Q: What does r2SCAN give for C3 Co2 Ni1 Sc3 (space group No. 40)?
A: The atomic volume is 13 A^3/atom.

Task: estimate the r2SCAN result for Be1 Ga1 Mn2 (space group No. 225).
Answer: atomic volume 13 A^3/atom

Task: estimate the r2SCAN+rVV10 result for Ce1 Cl6 Na2 (space group No. 148).
Answer: atomic volume 27 A^3/atom

Task: estimate the r2SCAN result for Cs3 Nb1 Te4 (space group No. 114).
Answer: atomic volume 50 A^3/atom

Q: What does HSE06+D3 give for CuHgSeI (space group P2/m)?
A: The atomic volume is 27 A^3/atom.

Measurements on UAs2 (P4/nmm) find a volume of 21.15 Å³/atom (diffraction).
Task: estimate the r2SCAN result for UAs2 (space group Pnma).
Answer: atomic volume 22 A^3/atom

Task: estimate the r2SCAN+U result for Mn2O3(OH) (space group Ima2).
Answer: atomic volume 10 A^3/atom

Task: estimate the r2SCAN+rVV10 result for Sr(OH)$_2$ (strontium dihydroxide) (space group No. 36).
Answer: atomic volume 12 A^3/atom

Q: What does r2SCAN give for Mg2 Ru5 Sb1 Sn2 (space group No. 8)?
A: The atomic volume is 16 A^3/atom.

Task: estimate the PBE result for Al1 Fe3 O6 (space group No. 146).
Answer: atomic volume 10 A^3/atom

In experiments on Cs1 Cu2 I3 (Cmcm), the volume is 34.94 Å³/atom (diffraction).
Task: estimate the PBE result for Cs1 Cu2 I3 (space group No. 63).
Answer: atomic volume 37 A^3/atom

Q: What does r2SCAN give for Rh1 Si1 U1 (space group No. 62) (without spin polarization)?
A: The atomic volume is 17 A^3/atom.

Task: estimate the HSE06+D3 result for B4 H2 Mg1 O8 (space group No. 3).
Answer: atomic volume 8 A^3/atom

Q: What does r2SCAN give for K2CoH6 (space group I4/mmm)?
A: The atomic volume is 14 A^3/atom.

Q: What does r2SCAN+rVV10 give for Be2 Mg3 Te5 (space group No. 36)?
A: The atomic volume is 29 A^3/atom.

When NaHF2 (R-3m) is measured, the volume is 11.98 Å³/atom (diffraction).
Task: estimate the HSE06 result for NaHF$_2$ (sodium hydrogen fluoride) (space group No. 166).
Answer: atomic volume 12 A^3/atom

Task: estimate the r2SCAN result for scheelite-type praseodymium(III) arsenate.
Answer: atomic volume 13 A^3/atom

Task: estimate the PBE result for NaOCN (space group P212121).
Answer: atomic volume 17 A^3/atom

Task: estimate the r2SCAN result for Li1 O6 Sc1 Ti2 (space group No. 26).
Answer: atomic volume 10 A^3/atom

Q: What does HSE06 give for Be1 C1 F1 Li1 O3 (space group No. 159)?
A: The atomic volume is 12 A^3/atom.

Q: What does HSE06 give for F3 K1 (space group No. 166)?
A: The atomic volume is 22 A^3/atom.

Task: estimate the r2SCAN+rVV10 result for RbBrF$_4$ (rubidium tetrafluorobromate(III)) (space group No. 140).
Answer: atomic volume 19 A^3/atom

Task: estimate the r2SCAN result for C1 Ir2 Sn1 Sr2 (space group No. 71).
Answer: atomic volume 23 A^3/atom

In the lab, GdTiGe (P4/nmm) shows a volume of 21.32 Å³/atom (diffraction).
Q: What does r2SCAN give for CeFeSi-type GdTiGe?
A: The atomic volume is 21 A^3/atom.

Task: estimate the r2SCAN result for Au2 F8 Sr1 (space group No. 87).
Answer: atomic volume 17 A^3/atom

Q: What does r2SCAN+U give for NaMnWBr6 (space group P312)?
A: The atomic volume is 27 A^3/atom.

Task: estimate the r2SCAN result for BaRuO4 (space group I-42m).
Answer: atomic volume 18 A^3/atom

Q: What does r2SCAN+D4 give for N$_3$S$_3$F$_3$ (thiazyl fluoride trimer) (space group No. 148)?
A: The atomic volume is 15 A^3/atom.

In experiments on MnSiO3 (P-1), the volume is 11.60 Å³/atom (diffraction).
Q: What does r2SCAN+U give for MnSiO$_3$ (manganese(II) metasilicate) (space group No. 60)?
A: The atomic volume is 12 A^3/atom.

Q: What does r2SCAN give for Pt1 Si1 Ta1 (space group No. 62)?
A: The atomic volume is 15 A^3/atom.

Task: estimate the r2SCAN result for Cd1 Pd2 Ti6 (space group No. 139).
Answer: atomic volume 17 A^3/atom

Q: What does r2SCAN+U give for F4 Mn1 V1 (space group No. 3)?
A: The atomic volume is 13 A^3/atom.